First-principles data

We ran PBE+D3(BJ) on a sheet of 1T-VTe2 (P-3m1) (5 layers) and found that its magnetic moment is 0.23 Bohr magnetons per atom.
When orthorhombic IrNi2Au(110) (Pmmm) (t_film = 8.7 Å) is calculated with PBE (remark: doubtful), the magnetic moment is 0.41 Bohr magnetons per atom.
When a (100) thin film of PdNi (~13 Å slab cut parallel to {111} of the cubic parent structure, with Cu occupying the outermost Pd sites) is calculated with PBEsol, the magnetic moment is 0.43 Bohr magnetons per atom.
When rhombohedral NiPt (R-3m) is calculated with PBE, the magnetic moment is 0.51 Bohr magnetons per atom. In the lab, Ni0.5Pt0.5 (alloy, Fm-3m) shows a saturation moment per atom of 0.22 μB (average moment per atom).
When cubic CdMn2S4 (Fd-3m) is calculated with PBEsol (remark: not the ground state), the magnetic moment is 1.12 Bohr magnetons per atom.
We ran PBEsol on L11 NiCu and found that its magnetic moment is 0.10 Bohr magnetons per atom.
We ran LDA on an isolated sheet of 2H-VS2 (P63/mmc) (2 monolayers) and found that its magnetic moment is 0.22 Bohr magnetons per atom.
When Ti2TaNbO8 (Immm) is calculated with PBEsol, the magnetic moment is 0.08 Bohr magnetons per atom.
We ran revPBE on a sheet of Mn2NiPtCl8 (remark: not the ground state) and found that its magnetic moment is 1.00 Bohr magnetons per atom.
When hexagonal VSe(11-20) (P63/mmc) (t_film = 5.5 Å) is calculated with PBE (remark: not the ground state), the magnetic moment is 0.32 Bohr magnetons per atom.
When trigonal VAsBr (P3m1) is calculated with r2SCAN, the magnetic moment is 0.36 Bohr magnetons per atom.
When tetragonal Be3MnCoZn3 (P-4m2) is calculated with vdW-DF-cx, the magnetic moment is 0.24 Bohr magnetons per atom.
We ran PBE+U on the (010) surface of Li2VO3 (Cc) (4.2 Å film) and found that its magnetic moment is 0.17 Bohr magnetons per atom.
When a sheet of Cr2Br3Cl3 is calculated with PBE+rVV10L+U, the magnetic moment is 0.75 Bohr magnetons per atom.
When trigonal RhCo2 (P-3m1) is calculated with PBEsol, the magnetic moment is 1.14 Bohr magnetons per atom.
When an isolated sheet of monoclinic NiPS4 (C2/m) (2 monolayers) is calculated with HSE06, the magnetic moment is 0.17 Bohr magnetons per atom.